{"formula": "orthorhombic platinum silicide", "sg": "Pnma", "case": "ε_[010] = +1%, uniaxial", "xc": "GGA-PBE", "density of states N(E) averaged over approximately E_F ± 0.2 eV [states/eV per atom]": 0.236, "ΔE vs. the undeformed cell [meV atom⁻¹]": 0.767, "σ (uniaxial, tension positive) [GPa]": 1.645}
{"formula": "Fe3O10P2", "sg": "C2/m", "case": "ε = +2% along [100], all other strain components zero", "xc": "GGA-PBE", "density of states N(E) averaged over approximately E_F ± 0.4 eV [states/eV per atom]": 0.316, "spin polarisation in the vicinity of the Fermi level [%]": -31.66, "largest local magnetic moment (spin contribution) [μB]": 3.901, "ΔE vs. the undeformed cell [meV atom⁻¹]": 1.202, "σ (uniaxial, tension positive) [GPa]": 2.071}
{"formula": "BiSbSeTe2", "case": "sheet, +1.5% biaxial strain in its plane", "xc": "WC", "lowest ω_opt(Γ) (< 0 if imaginary) [cm⁻¹]": 43.26}
{"formula": "GeSb3ScTe7", "sg": "P3m1", "xc": "rev-vdW-DF2", "theoretical density [g/cc]": 6.120, "average distance from each atom to its closest neighbor [Å]": 2.978, "lattice constant a [Å]": 4.255, "lattice parameter c [Å]": 23.82, "mean Sc-site bond distance (CN = 6) [Å]": 2.957}
{"formula": "PbBe2Ge2", "sg": "P4/nmm", "case": "+3% uniaxial strain along [100]", "xc": "PET-OMAD-S (machine-learned potential)", "average volume per atom [A^3/atom]": 16.8}
{"formula": "Ba3O9Ti2Zr", "sg": "P4mm", "case": "-1.2% (001) biaxial strain", "xc": "GGA-PBEsol", "ΔE vs. the undeformed cell [meV atom⁻¹]": 3.322, "mean in-plane stress σ_∥ (positive = tensile) [GPa]": -3.081}
{"formula": "wurtzite Si0.5Ge0.5", "xc": "GFN1-xTB (tight binding)", "G_Hill [GPa]": 37.98, "E_Hill [GPa]": 97.60, "energy difference ΔE with respect to the P3m1 phase [meV atom⁻¹]": 14.54, "Poisson's ratio (Voigt–Reuss–Hill average)": 0.285, "H_V (empirical estimate) [GPa]": 5.735}
{"formula": "Ge4N8SiSn", "sg": "Pm", "xc": "MACE-MPA-0+D3(BJ) (machine-learned potential)", "bulk modulus K [GPa]": 169}
{"formula": "YAlO3", "sg": "P63/mmc", "case": "on the lattice of YScO3", "xc": "GGA-PBE", "average distance from each atom to its closest neighbor [Å]": 2.056, "mean Al-site bond distance (CN = 5) [Å]": 2.020}
{"formula": "ordered ZnS0.75Se0.25", "sg": "P3m1", "xc": "PBE0@PBE", "computed direct band gap [eV]": 3.213}
{"formula": "ZrVCN", "sg": "P4/mmm", "case": "on the lattice of ZrNbCN", "xc": "GGA-PBEsol", "remark": "doubtful", "largest local magnetic moment (spin contribution) [μB]": 0.534}
{"formula": "Co2Ho6In", "sg": "Immm", "xc": "GGA-PBE", "E_form [eV atom⁻¹]": -0.28}
{"formula": "w-indium nitride", "xc": "DFT-LDA", "lattice constant a [Å]": 3.498, "lattice parameter c [Å]": 5.655, "theoretical density [g/cc]": 7.139, "average distance from each atom to its closest neighbor [Å]": 2.133, "measured": "a = 3.533, c = 5.692 Å, density 6810 kg/m³ (wurtzite, 300 K)"}
{"formula": "Pb3S6W", "sg": "Fm-3m", "xc": "r²SCAN", "average volume per atom [A^3/atom]": 25.8}
{"formula": "ordered Sn0.125Si0.875C", "sg": "R3m", "case": "strained +6.75% in shear between [11-20] and [1-100]", "xc": "GGA-PBEsol", "ΔE vs. the undeformed cell [meV atom⁻¹]": 27.41, "shearing stress (τ) [GPa]": 11.83}
{"formula": "ordered Sn0.5Ge0.5O2", "case": "two-dimensional crystal, -0.8% uniaxial strain along the shortest lattice vector", "xc": "PET-MAD-S 1.6 (machine-learned potential)", "ΔE vs. the undeformed cell [meV atom⁻¹]": 0.753, "in-plane uniaxial stress (+ tensile, − compressive) [N/m]": -1.144}
{"formula": "Be2CaN2", "sg": "P-3m1", "xc": "GGA-PBEsol", "computed E_gap [eV]": 1.83}
{"formula": "Co3Rh", "sg": "Pmm2", "case": "ε = +3% along [001], all other strain components zero", "xc": "GGA-PBE", "density of states N(E) averaged over approximately E_F ± 0.2 eV [states/eV per atom]": 1.070, "mean Fermi velocity ⟨v_F⟩ [10⁵ m/s]": 2.819, "spin polarisation in the vicinity of the Fermi level [%]": -38.35, "largest local magnetic moment (spin contribution) [μB]": 1.801, "σ (uniaxial, tension positive) [GPa]": 9.398}
{"formula": "PtW", "sg": "P4/mmm", "case": "ε_[110] = -4.5%, uniaxial", "xc": "GGA-PBE", "lowest ω_opt(Γ) (< 0 if imaginary) [cm⁻¹]": 83.04}
{"formula": "CdMgO3Zn", "sg": "P3m1", "xc": "CHGNet 0.3.0 (machine-learned potential)", "average volume per atom [A^3/atom]": 11.1}
{"formula": "ordered BeI1.25Br0.75", "sg": "P1", "case": "-0.5% (001) biaxial strain", "xc": "PET-MAD-S 1.6+D3(BJ) (machine-learned potential)", "ΔE vs. the undeformed cell [meV atom⁻¹]": 0.106, "mean in-plane stress σ_∥ (positive = tensile) [GPa]": -0.098}
{"formula": "ordered GeTe0.5S0.5", "sg": "P4/mmm", "xc": "rev-vdW-DF2", "computed E_gap [eV]": 0.00}
{"formula": "CaAl2HfO6", "sg": "Imm2", "xc": "AM05", "computed direct band gap [eV]": 4.118}
{"formula": "Ga2O2Se", "sg": "I4/mmm", "xc": "GGA-PBE", "average volume per atom [A^3/atom]": 13.9}
{"formula": "ScAlN2", "sg": "R-3m", "case": "on the lattice of InAlN2", "xc": "GW (G0W0 from PBE)", "computed E_gap [eV]": 2.16}
{"formula": "lithium tantalate", "sg": "R-3c", "xc": "PBE0@PBE", "computed E_gap [eV]": 5.81, "measured": "LiTaO3 (R3c): band gap 4.71 eV (UV absorption edge)"}
{"formula": "tungsten disulfide", "case": "two-dimensional crystal", "xc": "rev-vdW-DF2", "CBM depth below vacuum [eV]": 3.99}
{"formula": "h-BN", "sg": "P63/mmc", "case": "+2% biaxial strain in the (0001) plane, other dimensions held", "xc": "rev-vdW-DF2", "remark": "without LO-TO splitting", "highest phonon wavenumber at q = 0 (without LO–TO splitting) [cm⁻¹]": 1239, "measured": "unstrained BN (hexagonal, AA' stacking, P63/mmc): highest zone-centre phonon 1366 cm⁻¹ (Raman spectroscopy)"}
{"formula": "hafnium nitride", "sg": "P63/mmc", "case": "pressurized to 5 GPa", "xc": "LAK", "density of states N(E) averaged over approximately E_F ± 0.2 eV [states/eV per atom]": 0.242}
{"formula": "Cr4ZnSiC2", "sg": "P-6m2", "xc": "GGA-PBEsol", "density of states N(E) averaged over approximately E_F ± 0.2 eV [states/eV per atom]": 0.701}
{"formula": "β-cesium chloride", "case": "ε = +2% along [110], all other strain components zero", "xc": "GW (G0W0 from PBE)", "computed E_gap [eV]": 7.51, "measured": "unstrained CsCl (Pm-3m): band gap 8.2 eV"}
{"formula": "HfTiV2O8", "sg": "Imm2", "xc": "PET-OMat-S (machine-learned potential)", "lowest ω_opt(Γ) (< 0 if imaginary) [cm⁻¹]": -82.31}